DFT results

According to PBE0@PBE, RbYCdN2 (P222) has a theoretical band gap of 1.79 eV. According to DFT-PBE, CaCdGeP2 (P6_3mc, no. 186) (+2% uniaxial deformation along [11-20], cell otherwise fixed) has an energy relative to the unstrained cell of 2.709 meV/atom and a uniaxial stress, positive in tension of 1.769 GPa. According to PET-OMAD-S (machine-learned potential), ordered Hf0.25Zr0.25Ti0.5O2 (Cm, no. 8) (under uniaxial strain of -3% in the [010] direction) has an energy relative to the unstrained cell of 7.707 meV/atom and a uniaxial stress, positive in tension of -6.152 GPa. At the RPBE level, CdSiCS (P3m1, no. 156) shows a volume of 16.5 Å³/atom. At the revPBE level, MnPtNi6 (Pmm2, no. 25) (fixed MnCoNi6 cell) shows a magnetic moment of 0.89 μB/atom. According to PET-OMat-S (machine-learned potential), MnFe2Pd4Ni5 (Pmm2, no. 25) (ε_biax = -2% in the (001) plane) has a volume of 12.5 Å³/atom. According to DFT-PBEsol, CaPbHf2O6 (P4/mmm, no. 123) (fixed SrPbHf2O6 cell) (remark: doubtful) has an electron effective mass of 0.46 m_e. At the DFT-PBE level, Pb2AsTaO6 (Amm2, no. 38) (fixed Pb2SbTaO6 cell) shows a theoretical band gap of 1.23 eV. According to DFT-PBEsol, BaPtSb (P-6m2, no. 187) has a volume of 28.8 Å³/atom. At the DFT-PBE level, iridium oxide (P4_2/mnm, no. 136) (under uniaxial strain of +1% in the [001] direction) shows a density of states within about 0.2 eV of the Fermi level of 0.519 states/eV per atom, an energy relative to the unstrained cell of 1.644 meV/atom and a uniaxial stress, positive in tension of 4.919 GPa. According to DFT-PBE, gallium antimonide has a volume of 30.3 Å³/atom. According to DFT-r2SCAN, Li4TiV3O10 (P-4m2, no. 115) has a largest spin moment on one atom of 1.030 μB. According to HSE06@PBE, MgPbSSe (R3m) has a theoretical band gap of 1.30 eV. According to DFT-PBE, HfZr2O6 (P-3m1, no. 164) (at 2 gigapascals) has a hole mass (harmonic mean over directions) of 0.720 m_e. According to DFT-PBEsol, ScZrTaV (Pmm2, no. 25) has a lattice constant a of 3.360 Å, a lattice constant b of 4.470 Å, a lattice constant c of 4.921 Å, a density of 8.268 g/cm³, a mean distance to the nearest neighbour of 2.837 Å and a shortest distance from V to its first shell of neighbours of 2.817 Å. When AlTaO4 (alumotantite, Pbcn) is measured, the density is 7.47 g/cm³. According to DFT-r2SCAN, aluminum tantalate (I4_1md, no. 109) has a density of 7.287 g/cm³, a mean distance to the nearest neighbour of 1.906 Å, a lattice constant a of 6.470 Å, a lattice constant c of 5.920 Å and a mean distance from the Al site to its 6 nearest neighbours of 1.927 Å. According to DFT-PBEsol, ZrMo3Si4 (Pmm2, no. 25) has a volume of 15.3 Å³/atom. At the rev-vdW-DF2 level, MoSeTe (P-6m2, no. 187) (ε_biax = -2% in the (0001) plane) (remark: without LO-TO splitting) shows a highest zone-center phonon of 337 cm-1. At the DFT-PBE level, CoZnO2 (P3m1, no. 156) (magnetic moments reversed on every other (10-10) plane) (remark: doubtful: it includes the strain energy of another functional's geometry) shows an energy relative to the ferromagnetic start of -83.97 meV per Co atom. According to GFN1-xTB (tight binding), AuCu5I6 (P3m1, no. 156) has a hole mass (harmonic mean over directions) of 1.005 m_e. At the mBJ level, gamma-magnesium orthosilicate (-2.4% uniaxial deformation along [110], cell otherwise fixed) shows a hole mass (harmonic mean over directions) of 2.286 m_e. At the DFT-r2SCAN level, FeB-type titanium monosilicide (ε_biax = +2.4% in the (001) plane) shows an energy relative to the unstrained cell of 15.99 meV/atom and a mean in-plane stress, positive in tension of 7.159 GPa. Experiment gives YTaO4 (C2/c) a band gap of 5.0 eV (transmittance). At the HSE06@PBE level, M'-type yttrium tantalate shows a theoretical smallest direct gap of 6.334 eV. According to PBE+D3(BJ), In5GaTe2Se4 (P3m1, no. 156) (under uniaxial strain of +1.5% in the [11-20] direction) has a lattice constant a of 4.097 Å, a lattice constant c of 24.91 Å, a density of 5.521 g/cm³, a mean distance to the nearest neighbour of 2.696 Å, a shortest distance from Te to its first shell of neighbours of 2.815 Å and a longest distance from Te to its first shell of neighbours of 2.820 Å. At the DFT (LDA) level, ordered Cd0.5Zn0.5Ge2O5 (Amm2, no. 38) shows an electron effective mass of 0.21 m_e. According to DFT-PBEsol, Te2Ta2Se9 (Fdd2, no. 43) has a formation energy of -0.24 eV/atom. At the DFT-r2SCAN level, ruthenium diboride (Pmmn, no. 59) shows a density of states within about 0.2 eV of the Fermi level of 0.189 states/eV per atom. According to PBE+D3, wurtzite gallium phosphide (P6_3mc, no. 186) (remark: doubtful: it includes the strain energy of another functional's geometry) has an energy relative to the zinc blende structure of 10.13 meV/atom. According to DFT (LDA), ordered Mg0.5Zn0.5O (R-3m, no. 166) (remark: doubtful: it includes the strain energy of another functional's geometry) has a formation energy of -2.29 eV/atom. According to DFT-PBE, Hf4Ru2BN (P-3m1, no. 164) has a theoretical band gap of 0.00 eV. According to DFT-PBEsol, SnGe5N8 (R-3m) (remark: doubtful) has a hole mass (harmonic mean over directions) of 0.806 m_e. According to DFT-PBEsol, In2GaAs3 (I-4m2, no. 119) (ε_biax = -1.5% in the (001) plane) has a volume of 25.9 Å³/atom.